Calculated properties

Compound	Space group	Case	Functional	Remark	Calculated band gap [eV]	measured
ScSI	Pmmn	-	AM05	it relaxed far from the starting structure	1.72	-
MnGeAs₂	I4̄2d, tetragonal	-	HSE06+D3	-	1.73	-
Cs₂CO₃	P2₁/c, monoclinic	-	PBE+D3	-	3.44	-
ThOTe	P4/nmm	on the r2SCAN structure	B3LYP	it relaxed far from the starting structure	1.96	optical gap 1.45 eV (at an unstated temperature, by optical absorption, on a single crystal)